First-principles data

WGeSi in C2/m by PET-OMAD-S (machine-learned potential) -> V/N 14.1 Å3/atom
Sn3GeAsS2Cl in Pm by DFT-LDA -> V/N 23.1 Å3/atom
B1 zirconium(IV) carbide by PBE+rVV10L -> V/N 13.0 Å3/atom [observed: volume = 12.98 Å³/atom (298 K, diffraction)]
rhombohedral Co6NiPtSi8 in R3 by GFN1-xTB (tight binding) -> V/N 12.1 Å3/atom
orthorhombic HfWO4 in Cmmm by DFT (PBE) -> V/N 12.2 Å3/atom
rhombohedral Mg2CdZn3O6 in R3 by SevenNet-0 (machine-learned potential) -> V/N 13.0 Å3/atom
monoclinic MgSiO3 (magnesium metasilicate) in C2/m by MACE-MPA-0 (machine-learned potential) -> V/N 10.4 Å3/atom [observed: MgSiO3 (Pbca): volume = 10.39 Å³/atom (diffraction)]
TaNb3C4 in Pm-3m by DFT-LDA -> V/N 10.8 Å3/atom
tetragonal InAl2Sb3 in I-4m2 by DFT (PBEsol) -> V/N 31.0 Å3/atom
orthorhombic SnGe2N4 in Imma by DFT-LDA -> V/N 10.7 Å3/atom
monoclinic YScTaNbO8 in P2 by DFT (PBEsol) -> V/N 12.0 Å3/atom
monoclinic ordered Ta0.25Nb0.75N in C2 by PET-OMAD-S (machine-learned potential) -> V/N 10.7 Å3/atom
orthorhombic AlZn in Pmma by DFT (PBEsol) -> V/N 15.5 Å3/atom
orthorhombic RuTeSe in Pmn2_1 by DFT (PBEsol) -> V/N 20.2 Å3/atom
cubic MoCoSi in F-43m by PET-OMat-S (machine-learned potential) -> V/N 14.2 Å3/atom
orthorhombic NaSi2N3 in Cmc2_1 by PET-MAD-S 1.6 (machine-learned potential) -> V/N 10.5 Å3/atom [observed: volume = 10.59 Å³/atom (293 K, diffraction)]